Simulation summary

Within r2SCAN, Ba$_{2}$Hf$_{2}$Si$_{3}$O$_{12}$ [P2$_{1}$3] is found to have a computed VBM–CBM gap of 5.20 eV. Within HSE06, K$_{2}$Zn$_{3}$Sn$_{2}$Sb$_{6}$ [I$\bar{4}$] is found to have a computed VBM–CBM gap of 0.74 eV. ZnInNS [Pmn2$_{1}$] was studied in r2SCAN+rVV10, where its computed VBM–CBM gap equals 0.79 eV. Within r2SCAN, MgZr$_{4}$N$_{6}$ [P$\bar{1}$] is found to have a computed VBM–CBM gap of 1.02 eV. Within HSE06, RhBO3 [R-3c] is found to have a computed VBM–CBM gap of 3.20 eV. RbK3O [#63] was studied in PBEsol, where its computed VBM–CBM gap equals 0.00 eV. GdBiFe$_{2}$O$_{6}$ [Pm] was studied in HSE06, where its computed VBM–CBM gap equals 3.24 eV. In experiments on GdBiFe2O6 (alloy, Pnma), the band gap is 1.8 eV (UV-vis absorption). Within HSE06, Fe2GeS4 [P-42m] is found to have a computed VBM–CBM gap of 1.83 eV. As measured, Fe2GeS4 (Pnma) has a band gap of 1.36 eV (direct). Within HSE06+D3, SOF2 [P21/c] is found to have a computed VBM–CBM gap of 7.15 eV. Within DD-r2SCANH with spin-orbit coupling, CsScP$_{2}$Se$_{6}$ [P312] is found to have a computed VBM–CBM gap of 3.67 eV. Within r2SCANh, In$_{2}$AlN$_{3}$ [Cmc2$_{1}$] is found to have a computed VBM–CBM gap of 2.02 eV. Within PBEsol, WAl [P4/nmm] is found to have a computed VBM–CBM gap of 0.00 eV. KY2AgO4 [P-3m1] was studied in DD-r2SCANH with spin-orbit coupling, where its computed VBM–CBM gap equals 5.31 eV. BaTi2SnO6 [R3m] was studied in HSE06, where its computed VBM–CBM gap equals 2.66 eV. ordered AlSb$_{0.25}$As$_{0.75}$ [Pmn2$_{1}$] was studied in r2SCAN+rVV10, where its computed VBM–CBM gap equals 1.71 eV. Ta$_{8}$W [I4/mmm] was studied in r2SCAN, where its computed VBM–CBM gap equals 0.00 eV.